Computed values

1. iron mononitride (FeN) [I4/mmm]: LDA+U mean atomic volume 9 Å³/atom [experimental value: FeN (F-43m): volume = 9.99 Å³/atom (diffraction)]
2. PbSi3 [P-4m2]: r2SCAN+SOC (remark: doubtful: it includes the strain energy of another functional's geometry) formation energy 0.3 eV/atom
3. caesium dihydrogen phosphate (CsH2PO4) [Fdd2]: PBEsol mean atomic volume 14 Å³/atom [experimental value: CsH2PO4 (P21/m): volume = 14.67 Å³/atom (diffraction)]
4. RhPtNiGa [F-43m]: LDA formation energy -0.4 eV/atom
5. Rb2HfClBr5 [I4mm]: TASK (remark: doubtful) electron effective mass m* 1.94 m_0
6. Ta4Mo2C3 [P3m1]: HSE06 electronic DOS in a window of about ±0.2 eV centered on the Fermi energy 0.248 states/eV per atom, isotropic shear modulus μ (Hill approximation) 159.0 GPa, Hill-averaged Young's modulus 402.3 GPa, elastic constant C11 526.9 GPa, elastic constant C12 161.6 GPa, elastic constant C13 164.0 GPa
7. CaPb2S3 [P-3m1]: RPA@r2SCAN formation energy -1.3 eV/atom
8. Ba2BiInS5 [Cmc21]: HSE06 calculated lowest direct bandgap 2.856 eV
9. Ga5Al2N7 [Imm2], Imm2 order with 29% unlike pairs: SOGGA directional harmonic mean hole mass ⟨1/mh*⟩⁻¹ 0.669 m_0
10. Li6PO5I [F-43m], under biaxial strain of +2% in the (001) plane: PBEsol strain energy 3.072 meV per atom, average in-plane stress (tensile positive) 2.163 GPa
11. sodium metaantimonate (NaSbO3) [Cmcm]: PBEsol directional harmonic mean hole mass ⟨1/mh*⟩⁻¹ 1.437 m_0
12. CoNiAl3 [Imm2], under biaxial strain of -1% in the (100) plane: r2SCAN calculated bandgap energy 0.0 eV
13. Pb3ZnSe4 [P-43m]: r2SCAN median photon energy of the optical transitions 4.138 eV
14. Ba2TlVO6 [R-3]: PBEsol ρ_calc 7.555 g/cm³, mean nearest-neighbour distance 2.089 Å, lattice parameter a 5.805 Å, c-axis lattice parameter 14.14 Å, average distance from the V site to its 6 nearest neighbors 1.879 Å
15. C4H10Cl2N10Zn [C2/c], at 4 GPa: rVV10 (remark: doubtful) directional harmonic mean hole mass ⟨1/mh*⟩⁻¹ 5.459 m_0
16. Pt5NiZn4 [P4/mmm]: LDA net spin moment 0.1 μB per atom
17. SnZnTe2 [P3m1]: PBEsol+D3 formation energy -0.1 eV/atom
18. Ba2CaSe3 [P-3m1]: LDA calculated bandgap energy 1.7 eV
19. post-aragonite calcium carbonate: LDA (remark: doubtful) electron effective mass m* 1.93 m_0
20. C6H6N4O2 [P-1], under biaxial strain of -1% in the (100) plane: rVV10 (remark: doubtful) electron effective mass m* 3.04 m_0
21. Ru6Rh6CuNi3 [Fmm2]: r2SCAN+rVV10 electronic DOS in a window of about ±0.4 eV centered on the Fermi energy 1.253 states/eV per atom
22. GeH2I2 [C2/m]: AFQMC crystal binding energy relative to isolated atoms 2.470 eV/atom
23. HfZrSn2Se8 [P-1]: rVV10 electronic DOS in a window of about ±0.4 eV centered on the Fermi energy 0.393 states/eV per atom
24. tetragonal TiRh, under biaxial strain of -1% in the (001) plane: r2SCAN+rVV10 mean atomic volume 15 Å³/atom [experimental value: unstrained TiRh (P4/mmm): volume = 14.60 Å³/atom (diffraction)]
25. GaAl4As5 [I-4m2]: r2SCAN formation energy -0.6 eV/atom
26. ordered Zr0.5Ti0.5Se2 [C2]: rev-vdW-DF2 calculated bandgap energy 0.0 eV
27. CaCoSb2 [P4/nmm], at 4 GPa: PBEsol mean atomic volume 21 Å³/atom
28. MoSeTe [P3m1], on the lattice of MnSeTe: rVV10 bulk modulus B 55 GPa
29. CH7N7O4 [Pc], under biaxial strain of +1.2% in the (001) plane: HSE06+D3(BJ) (remark: doubtful) directional harmonic mean hole mass ⟨1/mh*⟩⁻¹ 4.747 m_0
30. manganese monoselenide (MnSe) [P63/mmc]: LDA (remark: not the ground state) longitudinal sound velocity vl (polycrystalline) 4.012 km/s, polycrystalline transverse sound velocity 2.382 km/s, Debye temperature from elastic wave velocities 305.2 K [experimental value: MnSe (cubic, Fm-3m): Debye temperature = 360 K]
31. Hf6CoS2 [P-62m]: r2SCAN mean atomic volume 18 Å³/atom
32. CdGeTeO6 [P312]: r2SCAN elastic constant C13 75.90 GPa, elastic constant C33 152.6 GPa, elastic constant C44 43.21 GPa, VRH Poisson's ratio 0.307, longitudinal sound velocity vl (polycrystalline) 5.931 km/s, polycrystalline transverse sound velocity 3.127 km/s